When HfSe2 (space group R-3m) is calculated with LDA (VWN), the calculated band gap is 0.24 eV. In the lab, HfSe2 (CdI2-type layered hexagonal, P-3m1) shows a band gap of 1.22 eV (single crystal, 300 K, optical absorption). When a Cl substitutional (Cl_C) (site 1 of 2) in graphite (carbon) (space group P63/mmc) (site fraction 1/48) is calculated with SCAN+rVV10 (remark: doubtful: the cell's symmetry or starting geometry may have kept it from a lower structure), the substitution energy is 9.97 eV. We ran r²SCAN+SOC on Sn-site Zr (Zr_Sn) in L12 Ni3Sn (site fraction 1/8) and found that its density of states within about 0.4 eV of the Fermi level is 0.736 states/eV per atom. We ran MEAM (force field) on D022-TiNi3 and found that its elastic constant C44 is 93.66 GPa, its Poisson's ratio (Hill average) is 0.278, its longitudinal speed of sound in a polycrystal is 5.820 km/s, its transverse speed of sound in a polycrystal is 3.228 km/s and its elastic Debye temperature is 467.6 K.